DFT results

When unstrained MgF2 (P42/mnm) is measured, the band gap is 12.4 eV (reflectance). QSGW predicts that rutile MgF2 (+3% (110) biaxial strain) has a calculated lowest direct band-gap energy E_dir of 13.45 eV.
OFR2 predicts that ScCuO3 in #167 has a density of states within about 0.2 eV of the Fermi energy of 0.253 states/eV per atom.
DFT-PBEsol gives Mg4Au3Sb in #139 (remark: without LO-TO splitting) a highest Γ-point phonon frequency of 291 cm-1.
DFT-PBEsol predicts that BaRh2Ge2 in I4/mmm has a density of states within about 0.2 eV of the Fermi energy of 0.287 states/eV per atom.
rVV10 gives C6H16O14 in #2 (at 2 GPa) an average electron effective mass of 0.67 m_0.
DFT-PBEsol gives NbV4Rh in F-43m (-3% uniaxial strain along [001]) a calculated bandgap of 0.00 eV.
MACE-MPA-0+D3(BJ) (machine-learned potential) predicts that LiZrRhSi in #216 (remark: without LO-TO splitting) has a highest Γ-point phonon frequency of 502 cm-1.
When Mg2Cu (Fddd) is measured, the formation enthalpy is -28.65 kJ/mol (calorimetry). PET-OMat-S (machine-learned potential) predicts that Mg2Cu in #225 has a formation energy of 0.05 eV/atom.